First-principles data

At the LDA level, KLaSn₂O₆ (P4/mmm) (remark: doubtful) shows an orientationally averaged effective hole mass (harmonic average) of 2.112 m₀. According to PBE, RuCo₃Si₈ (R3̄m) (+2.4% uniaxial strain along [1-100], other dimensions held) has an electronic density of states near the Fermi level (within about 0.4 eV) of 0.392 states/eV per atom, a strain energy per atom of 5.797 meV atom⁻¹ and a uniaxial stress (+ tensile, − compressive) of 5.602 GPa. At the GLLB-SC level, TiGeN₂O (Cc) (+2.25% shear strain between [001] and [100]) shows an effective mass of electrons of 2.29 m₀. At the SevenNet-0+D3(BJ) (machine-learned potential) level, LaLuAl₂O₆ (Pmma) (Pmma order with 33% unlike pairs) shows a formation energy of -3.44 eV per atom. At the r²SCAN level, CoZnTi₂O₆ (P1) shows a magnetization M of 0.30 μB per atom. At the PET-OMAD-S (machine-learned potential) level, hcp Pd shows a min. optical phonon freq. at Γ (imag. as negative) of 76.04 cm⁻¹. According to GFN1-xTB (tight binding), Si₈C₇Ge (P3m1) (at 4 GPa) has an electronic density of states near the Fermi level (within about 0.4 eV) of 0.136 states/eV per atom. At the SevenNet-0+D3(BJ) (machine-learned potential) level, ordered Ca₀.₅Ba₀.₅Hf₀.₅Zr₀.₅O₃ (Pm) shows a volume per atom of 14.3 Å³/atom. Measurements on LaNi4B (P6/mmm) find a = 5.122, c = 6.99 Å (298 K). At the PBE level, LaNi₄B (P6/mmm) shows an a of 5.089 Å and a lattice parameter c of 6.998 Å. At the PBE level, LiGaSn₂As₄ (I4̄) (at 3 GPa) shows an effective mass of electrons of 0.05 m₀. At the r²SCAN+rVV10 level, MgGe₂PbO₅ (P3m1) (on the lattice of MgGe2SnO5) (remark: doubtful: the gap is so narrow that the bands may be crossed or inverted) shows a theoretical direct band gap of 0.332 eV. According to PBEsol+D3, an ultrathin sheet of Sb₂OS₂ has an ionization potential of 5.26 eV. According to LDA, ordered ZrGe₀.₅Si₀.₅O₄ (I4̄) (-1% uniaxial strain along [100]) (remark: doubtful) has an effective mass of electrons of 1.63 m₀. According to HSE06@PBE, InAlO₃ (P6₃/mmc) has a theoretical electronic band gap of 3.99 eV. At the SevenNet-l3i5 (machine-learned potential) level, TiNbCo₄ (F4̄3m) shows a volume per atom of 12.5 Å³/atom. At the PBE level, CrNi₃Tl₂Se₄ (P4̄m2) (+0.5% uniaxial strain along [001]) shows a volume per atom of 21.7 Å³/atom. At the r²SCAN level, an ultrathin sheet of PtSe₂ (+1% uniaxial strain in its plane, at right angles to a shortest lattice vector, other dimensions held) (remark: without LO-TO splitting) shows a highest Γ-point phonon frequency of 232 cm⁻¹. According to PBE, WHfC₂ (P6̄m2) has a formation energy of -0.32 eV per atom. According to SevenNet-l3i5 (machine-learned potential), InGa4As5 (Imm2) has a B_0 of 57 GPa. According to r²SCANh, MgMnTe2 (P-4m2) (+2.4% uniaxial strain along [001], other dimensions held) has a magnetization M of 0.00 μB per atom. When unstrained SiC (6H, P63mc) is measured, the band gap is 2.86 eV (300 K). At the HSE06 level, 6H-SiC (P6₃mc) (+0.8% biaxial strain in the (0001) plane) shows a theoretical electronic band gap of 2.94 eV. Experiment gives Hg3AsSe4I (hexagonal, P63mc) at ambient pressure a = 7.69, c = 9.968 Å. At the PBEsol level, Hg3AsSe4I (P63mc) (at 4.5 GPa) shows an a of 7.620 Å, a lattice parameter c of 8.917 Å, a crystallographic density D_x of 8.291 g/cc, an average nearest-neighbor distance ⟨d_NN⟩ of 2.555 Å, a shortest bond length from Se to its first coordination sphere of 2.421 Å and a first-shell Se bond distance (max.) of 2.631 Å. As measured, unstrained NbSn2 (Fddd) has a volume of 22.12 Å³/atom (diffraction). At the LDA level, NbSn2 (Fddd) (+0.5% uniaxial strain along [010]) shows a volume per atom of 21.5 Å³/atom. According to PBEsol, cubic Ba₂BiTaO₆ (+1.5% uniaxial strain along [001]) has an effective mass of electrons of 0.64 m₀.